Computed values

Calculations on Tl2Ge(BO3)2 (R-3m) with r2SCAN yield a D_calc of 6.56 g cm⁻³, an energy above the convex hull of competing phases of 84 meV/atom and a crystal binding energy relative to isolated atoms of 5.26 eV atom⁻¹. With r2SCAN+U, we obtain for Fe2 Li3 Mn1 O6 (No. 12) a D_calc of 4.30 g cm⁻³ and an energy above the convex hull of competing phases of 37 meV/atom. Calculations on Sn1 Ti1 V1 (No. 62) with r2SCAN yield a net magnetization of 0.0 μB/atom. With r2SCAN+rVV10, we obtain for Cr2 Si2 Y1 (No. 139) a net magnetization of 0.0 μB/atom. With r2SCAN, we obtain for O11 Pa2 W2 (No. 12) a D_calc of 5.70 g cm⁻³, an energy above the convex hull of competing phases of 47 meV/atom and a crystal binding energy relative to isolated atoms of 6.95 eV atom⁻¹. With r2SCAN, we obtain for Mo1 N2 Ta1 (No. 187) a net magnetization of 0.0 μB/atom. With r2SCAN+rVV10, we obtain for Cl1 F2 Na1 (No. 166) a volume of 16 Å³ per atom. Calculations on Ge3 Mn5 (No. 193) with r2SCAN yield a D_calc of 7.31 g cm⁻³, an energy above the convex hull of competing phases of -35 meV/atom, a crystal binding energy relative to isolated atoms of 3.67 eV atom⁻¹ and a density of states at the Fermi energy of 0.41 per eV per atom. With r2SCAN, we obtain for Au3 Cs1 O4 (No. 12) a modulus of elasticity in shear of 10 GPa and a modulus of elasticity in tension of 26 GPa. With r2SCAN+U, we obtain for F6 Mn1 Rb2 V1 (No. 187) a net magnetization of 0.0 μB/atom. With an optimally tuned hybrid (PBE-based), we obtain for Al2 Ba1 S4 (No. 40) a tuned amount of Fock exchange in the short range of 37.7 % and a WF spread Ω for the orbital used to tune the hybrid of 2.19 Å². With r2SCAN+U, we obtain for Cl4 F2 Tc1 V1 (No. 12) a net magnetization of 0.0 μB/atom. With r2SCAN+rVV10, we obtain for Br1 I1 Ra1 (No. 216) a volume of 45 Å³ per atom. With r2SCAN+D4, we obtain for H4 Th2 Zn1 (No. 140) a D_calc of 9.62 g cm⁻³, an energy above the convex hull of competing phases of 49 meV/atom and a density of states at the Fermi energy of 0.36 per eV per atom. With r2SCAN+D4, we obtain for Cl4 N2 O4 S5 (No. 5) a ΔH_f of -0.3 eV atom⁻¹. Calculations on Ag1 P2 Rh1 Se6 (No. 13) with r2SCAN+rVV10 yield a volume of 23 Å³ per atom. Calculations on CaBeGe (P4/nmm) with PBE yield a volume of 19 Å³ per atom. With r2SCAN, we obtain for Fe3 Mn1 Zr2 (No. 166) a D_calc of 7.41 g cm⁻³, an energy above the convex hull of competing phases of 5 meV/atom, a crystal binding energy relative to isolated atoms of 4.95 eV atom⁻¹ and a density of states at the Fermi energy of 0.34 per eV per atom. With r2SCAN, we obtain for F24 Mo1 Na9 Ni3 Sr3 (No. 1) a D_calc of 3.80 g cm⁻³, an energy above the convex hull of competing phases of 29 meV/atom and a crystal binding energy relative to isolated atoms of 4.45 eV atom⁻¹. With r2SCAN, we obtain for RbUO3 (Pm-3m) a calculated minimum direct band gap of 1.66 eV. With r2SCAN+U, we obtain for Ag2 F8 Ti1 (No. 1) a net magnetization of 0.0 μB/atom. Calculations on Lu2CoHfO6 (P21/c) with r2SCAN+U (remark: the magnetic order is undecided) yield a net magnetization of 0.3 μB/atom. With the Hubbard-I limit (on PBEsol, with multiplets scaled to measurement), we obtain for Br2 Eu1 H1 O1 (No. 11) a Hubbard-I lanthanide valency of 3 and an energy to transfer an electron from the filled bands into the 4f shell of 2.0 eV. With r2SCAN, we obtain for Fe2 Ga1 Ge1 N4 (No. 82) a D_calc of 5.68 g cm⁻³, a crystal binding energy relative to isolated atoms of 4.62 eV atom⁻¹ and a density of states at the Fermi energy of 0.443 per eV per atom.